First-principles data

Calculations on Cu4Hg [I4/m, #87] (-1% strain applied along the [110] axis) with DFT (r2SCAN) yield a lowest optical phonon at the zone centre (negative if imaginary) of 103.4 cm⁻¹.

With Stillinger-Weber (force field), we obtain for HgCd4SeTe4 [I-4, #82] (+1.2% strain applied along the [110] axis) a lowest optical phonon at the zone centre (negative if imaginary) of 65.95 cm⁻¹.

Calculations on AgCl [P63mc, #186] with PET-OMat-S (machine-learned potential) yield a lowest optical phonon at the zone centre (negative if imaginary) of 25.72 cm⁻¹.

Calculations on Al2Mn [P4/mmm, #123] (in the unit cell of MnGa2) with PET-OMat-S (machine-learned potential) yield a lowest optical phonon at the zone centre (negative if imaginary) of 199.5 cm⁻¹.

With DFT (PBEsol), we obtain for CaSn2Sb [P4/mmm] a lowest optical phonon at the zone centre (negative if imaginary) of 56.93 cm⁻¹.

Calculations on Sn3S2Se4 [P-3m1] (+1.5% biaxial strain in the (0001) plane) with rVV10 (remark: doubtful: it relaxed to a cell whose proportions differ from the given one's by over 8%) yield a lowest optical phonon at the zone centre (negative if imaginary) of 21.60 cm⁻¹.

Calculations on Ta2AlScO8 [P2/m, #10] with DFT (r2SCAN) yield a lowest optical phonon at the zone centre (negative if imaginary) of 43.81 cm⁻¹.

Calculations on PtLi2K2O4 [C2/m, #12] (uniaxial [001] strain of +1%, laterally clamped) with DFT (PBEsol) yield a lowest optical phonon at the zone centre (negative if imaginary) of 82.13 cm⁻¹.

With PET-MAD-S 1.6 (machine-learned potential), we obtain for PbPd5 [C2/m, #12] a lowest optical phonon at the zone centre (negative if imaginary) of 75.87 cm⁻¹.

Calculations on SrO [P63/mmc] with DFT (PBEsol) yield a lowest optical phonon at the zone centre (negative if imaginary) of 124.7 cm⁻¹, a mean lattice thermal conductivity at 300 K of 20.91 W/(m K), a lattice thermal conductivity across the c axis at 300 K of 16.47 W/(m K), a lattice thermal conductivity along the c axis at 300 K of 29.79 W/(m K) and a mean lattice thermal conductivity at 300 K with a single isotope of each element of 21.01 W/(m K). In experiments on SrO (Fm-3m), the thermal conductivity is 12 W/(m K) (300 K). In experiments on SrO (rocksalt, Fm-3m), the thermal conductivity is 0.12 W/(cm K), or 12 W/(m K) (298 K) and the thermal conductivity is 11 W/(m K) (270 K).

Calculations on Zn6AuPdIr4 [I4/mmm, #139] (uniaxial [001] strain of +2%, laterally clamped) with DFT (r2SCAN) yield a lowest optical phonon at the zone centre (negative if imaginary) of 65.87 cm⁻¹.

With DFT (r2SCAN), we obtain for BiCaN [Pmmn, #59] a lowest optical phonon at the zone centre (negative if imaginary) of -53.14 cm⁻¹.

Calculations on CdSr2BaTe4 [P2/m, #10] with DFT (PBEsol) yield a lowest optical phonon at the zone centre (negative if imaginary) of -35.26 cm⁻¹.

Calculations on Pb4SSe2Te [R3m, #160] (at 4 GPa) with DFT (PBEsol) yield a lowest optical phonon at the zone centre (negative if imaginary) of 44.90 cm⁻¹.

With DFT (PBEsol), we obtain for Al4P3As [Amm2, #38] a lowest optical phonon at the zone centre (negative if imaginary) of 81.28 cm⁻¹, a mean electronic relative permittivity of 8.620, a mean lattice thermal conductivity at 300 K of 45.55 W/(m K), a mean lattice thermal conductivity at 300 K with a single isotope of each element of 45.55 W/(m K) and a long-wavelength refractive index (mean over directions) of 2.936.

With BEEF-vdW, we obtain for Sn2P2Te5 [P-3m1, #164] a lowest optical phonon at the zone centre (negative if imaginary) of -100.5 cm⁻¹.

Calculations on PtGe2 [Fm-3m] (on the lattice of PtSn2) with hybrid DFT (HSE06) yield a lowest optical phonon at the zone centre (negative if imaginary) of 78.88 cm⁻¹.

Calculations on Pt6MoAl [P4/mmm, #123] with EAM (force field) yield a lowest optical phonon at the zone centre (negative if imaginary) of 68.72 cm⁻¹.

Calculations on FrGe2F5 [I4/mmm, #139] with DFT (PBEsol) yield a lowest optical phonon at the zone centre (negative if imaginary) of -291.7 cm⁻¹, a mean electronic relative permittivity of 3.716, a long-wavelength refractive index (mean over directions) of 1.928 and a birefringence (extraordinary less ordinary index) of -0.225.

Calculations on Te2P2Se [R-3m] with r²SCAN+D3(BJ) yield a lowest optical phonon at the zone centre (negative if imaginary) of 60.60 cm⁻¹.

With DFT (PBEsol), we obtain for cubic Na3Sb (+1% strain applied along the [001] axis) a lowest optical phonon at the zone centre (negative if imaginary) of 84.31 cm⁻¹.

Calculations on CoLuPO [P4/nmm, #129] ((001) biaxial strain, ε = +1.5%) with DFT (PBEsol) yield a lowest optical phonon at the zone centre (negative if imaginary) of 67.10 cm⁻¹.

Calculations on AgScGeS4 [I-4] with PET-OMAD-S (machine-learned potential) yield a lowest optical phonon at the zone centre (negative if imaginary) of 52.18 cm⁻¹.

Calculations on ZrCaP2O8 [P-3m1, #164] with DFT (r2SCAN) yield a lowest optical phonon at the zone centre (negative if imaginary) of -103.4 cm⁻¹.

With DFT (r2SCAN), we obtain for SnGe5Si2 [Cmm2] (+3% biaxial strain in the (001) plane) a lowest optical phonon at the zone centre (negative if imaginary) of 76.70 cm⁻¹.

Calculations on NaS [P-6m2, #187] with DFT (PBEsol) yield a lowest optical phonon at the zone centre (negative if imaginary) of 60.64 cm⁻¹.

With DFT (r2SCAN), we obtain for K2MgPbTe4 [I-42m] a lowest optical phonon at the zone centre (negative if imaginary) of 43.41 cm⁻¹.

With PET-MAD-S 1.6 (machine-learned potential), we obtain for wolframite-type NbGaO4 a lowest optical phonon at the zone centre (negative if imaginary) of 136.4 cm⁻¹, a mean lattice thermal conductivity at 300 K of 7.923 W/(m K) and a mean lattice thermal conductivity at 300 K with a single isotope of each element of 7.943 W/(m K).

With DFT (r2SCAN), we obtain for ZrTe [P-6m2] (-1.5% uniaxial strain along [11-20]) a lowest optical phonon at the zone centre (negative if imaginary) of 198.3 cm⁻¹.

With DFT (r2SCAN), we obtain for InScK2O4 [P2/m, #10] a lowest optical phonon at the zone centre (negative if imaginary) of 113.9 cm⁻¹, a mean electronic relative permittivity of 3.596 and a long-wavelength refractive index (mean over directions) of 1.896.

With DFT (r2SCAN), we obtain for Hg5SSe4 [I-4m2, #119] a lowest optical phonon at the zone centre (negative if imaginary) of 12.98 cm⁻¹.

With PET-OMat-S (machine-learned potential), we obtain for Y4AsP2Se [P2/m, #10] ((001) biaxial strain, ε = -1.5%) a lowest optical phonon at the zone centre (negative if imaginary) of 98.60 cm⁻¹.